Computed values

SevenNet-l3i5 (machine-learned potential) gives InSc3O6 [Cm] a mean atomic volume of 12.7 Å³/atom.
PET-MAD-S 1.6 (machine-learned potential) gives Cd1 Se3 Zn2 [P3m1] (uniaxial strain ε = +1.5% along [11-20]) a mean atomic volume of 24.9 Å³/atom.
PBE+D3(BJ) gives CuZnCl4 [P-4m2] (-0.75% biaxial strain in the (001) plane) a mean atomic volume of 23.2 Å³/atom.
When unstrained Si (Fd-3m) is measured, the volume is 20.02 Å³/atom (298 K, diffraction). Tersoff (force field) gives open-framework Si (Si24) (uniaxial strain ε = -1.2% along [010]) a mean atomic volume of 21.9 Å³/atom.
DFT-PBEsol predicts that I1 Mg1 P1 Zn1 [P3m1] (-0.8% (0001) biaxial strain) has a mean atomic volume of 27.5 Å³/atom.
DFT (r2SCAN) predicts that SnCP2H5I3 [Amm2] has a mean atomic volume of 26.1 Å³/atom.
MACE-MPA-0 (machine-learned potential) gives HgZn3S4 [Cm] a mean atomic volume of 21.8 Å³/atom.
DFT-PBE predicts that Ag8 Lu1 Na1 Sb4 [C2/m] has a mean atomic volume of 21.9 Å³/atom.
PBE+U predicts that Na4Co2O5 [P21/c] has a mean atomic volume of 13.4 Å³/atom.
BLYP predicts that Bi1 Mo1 P3 W1 [Cm] has a mean atomic volume of 18.6 Å³/atom.
Measurements on unstrained LaVO3 (Pnma) find a volume of 12.11 Å³/atom (diffraction). DFT-PBE predicts that orthorhombic LaVO3 (+1% (001) biaxial strain) has a mean atomic volume of 12.4 Å³/atom.
In the lab, NbTe2 (C2/m) shows a volume of 26.20 Å³/atom (diffraction). PBE+D3(BJ) gives monoclinic NbTe2 [C2/m] a mean atomic volume of 25.0 Å³/atom.
DFT-PBEsol gives GaIn2As3 [Cmcm] (at 3 GPa) a mean atomic volume of 23.9 Å³/atom.
When TaPbSe2 (P-6m2) is measured, the volume is 23.96 Å³/atom (diffraction). DFT (r2SCAN) gives TaPbSe2 [P-6m2] a mean atomic volume of 24.5 Å³/atom.
GFN1-xTB (tight binding) gives Pb4SSeTe2 [Pmm2] (-1.6% biaxial strain in the (010) plane) a mean atomic volume of 26.5 Å³/atom.
In the lab, RbF (Fm-3m) shows a volume of 22.43 Å³/atom (diffraction). revPBE predicts that rock-salt RbF has a mean atomic volume of 25.5 Å³/atom.
In experiments on Cu2Se (F-43m), the volume is 16.60 Å³/atom (diffraction). PBEsol+D3(BJ) predicts that antifluorite Cu2Se [Fm-3m] has a mean atomic volume of 15.0 Å³/atom.
DFT-PBE predicts that SrAl2ZrO6 [P4/mmm] (at 2 GPa) has a mean atomic volume of 10.2 Å³/atom.
rVV10 predicts that Ga2 N1 P1 [P-3m1] has a mean atomic volume of 18.2 Å³/atom.
In experiments on PtSi (Pnma), the volume is 14.95 Å³/atom (diffraction). DFT (r2SCAN) gives PtSi [Pmmn] a mean atomic volume of 14.5 Å³/atom.
Experiment gives K1 Nb1 O3 (P4mm) a volume of 12.98 Å³/atom (diffraction). MACE-MPA-0+D3(BJ) (machine-learned potential) predicts that K1 Nb1 O3 [Pm-3m] has a mean atomic volume of 13.1 Å³/atom.
DFT (r2SCAN) gives Cd2 Ge1 O6 Si1 [R3] a mean atomic volume of 10.8 Å³/atom.
PET-OMat-S (machine-learned potential) predicts that B2CS [R3m] (at 4.5 GPa) has a mean atomic volume of 8.8 Å³/atom.
PET-MAD-S 1.6 (machine-learned potential) gives SnPb3 [P-4m2] a mean atomic volume of 39.8 Å³/atom.
PET-MAD-S 1.6 (machine-learned potential) predicts that Si3C2Ge [Cmc21] (at 16 GPa) has a mean atomic volume of 11.8 Å³/atom.
Experimentally, unstrained Cd1 S1 (F-43m) has a volume of 24.81 Å³/atom (diffraction). SevenNet-l3i5 (machine-learned potential) gives Cd1 S1 [P63mc] (+1% (10-10) biaxial strain) a mean atomic volume of 26.4 Å³/atom.
DFT-PBE gives As5 In6 Sb1 [P3m1] (uniaxial strain ε = -1% along [0001]) a mean atomic volume of 30.4 Å³/atom.
DFT-PBE predicts that Ag3Bi2 [P-3m1] has a mean atomic volume of 25.0 Å³/atom.
Experimentally, Y2O3 (Ia-3) at ambient pressure has a volume of 14.87 Å³/atom (diffraction). DFT-PBEsol gives cubic Y2O3 [Ia-3] (at 4 GPa) a mean atomic volume of 14.3 Å³/atom.
CHGNet 0.3.0 (machine-learned potential) gives Co1 Ru3 Si4 [Pm] (uniaxial strain ε = -0.75% along [100]) a mean atomic volume of 13.1 Å³/atom.
DFT (r2SCAN) predicts that Ga4AsSb3 [Amm2] (Amm2 order with 42% unlike pairs) has a mean atomic volume of 27.3 Å³/atom.
In the lab, unstrained NiF2 (P42/mnm) shows a volume of 11.12 Å³/atom (diffraction). PET-OMat-S (machine-learned potential) gives rutile NiF2 (+0.8% (001) biaxial strain) a mean atomic volume of 11.6 Å³/atom.